First-principles data

PBEsol run on Be₅Pd [F4̄3m] finished: bulk elastic modulus = 154 GPa
PBEsol run on BeCdSSe [P3m1], -2.25% biaxial strain in the (0001) plane finished: bulk elastic modulus = 70 GPa
PBEsol run on Co2HfSi2 [I4/mmm] finished: bulk elastic modulus = 207 GPa
EAM (force field) run on TiAgCuAl [P4mm] finished: bulk elastic modulus = 102 GPa
PBEsol run on Ga₂AlBN₄ [P4̄2m] finished: bulk elastic modulus = 227 GPa
PBEsol run on ordered Sc₀.₅Al₀.₅N [R3̄m], +1.12% shear strain between [0001] and [11-20] finished: bulk elastic modulus = 233 GPa
PET-OMAD-S (machine-learned potential) run on rock salt calcium sulfide, at 2 GPa finished: bulk elastic modulus = 64 GPa; vs measured: CaS (Fm-3m): bulk modulus = 64 GPa (high-pressure equation of state)
PBEsol run on Pb4Se3S [Pm-3m] finished: bulk elastic modulus = 55 GPa
PET-OMAD-S (machine-learned potential) run on L21 HfPd₂Al, at 8 GPa finished: bulk elastic modulus = 194 GPa
PET-OMAD-S (machine-learned potential) run on IrRhAl₂ [P4/mmm] finished: bulk elastic modulus = 210 GPa
PET-OMAD-S (machine-learned potential) run on CoCuAl2 [Fm-3m] finished: bulk elastic modulus = 154 GPa
PBEsol run on TaTiAl6 [Cmmm] finished: bulk elastic modulus = 126 GPa
PET-OMAD-S (machine-learned potential) run on hcp yttrium [P6₃/mmc] finished: bulk elastic modulus = 36 GPa; vs measured: bulk modulus = 40 GPa (hcp, equation of state fit)
PET-OMAD-S (machine-learned potential) run on YCu [R-3m] finished: bulk elastic modulus = 73 GPa; vs measured: YCu (Pm-3m): bulk modulus = 70.1 GPa (single crystal, from measured single-crystal elastic constants)
PET-OMAD-S (machine-learned potential) run on In₂AlSb₃ [P3m1] finished: bulk elastic modulus = 46 GPa
PBEsol run on chalcopyrite CuTlSe₂ finished: bulk elastic modulus = 56 GPa